According to PBE+D2, CuNbO3 [C2/m] has a theoretical minimum direct band gap of 1.130 eV. When CuNbO3 (Pc) is measured, the band gap is 1.57 eV (powder, diffuse reflectance).
At the mBJ level, Zn4HfSiO8 [I-4] shows a theoretical minimum direct band gap of 4.552 eV.